| Crystal | Space group | Method | Remark | Formation energy [eV/atom] | experiment |
|---|---|---|---|---|---|
| CsCdCl3 | P6_3/mmc, no. 194 | HSE06 | doubtful: it includes the strain energy of another functional's geometry | -1.64 | CsCdCl3 (6-layer polytype, P63/mmc): formation enthalpy = -873 kJ/mol (powder, 298.1 K, solution calorimetry) |
| MnFePdGa | F-43m, no. 216 | HSE06 | doubtful | -0.23 | - |
| Y3Ga2InN6 | C2/m, no. 12 | r²SCAN | - | -0.91 | - |
| LaScSbTe | R3m, no. 160 | HSE06 | - | -1.46 | - |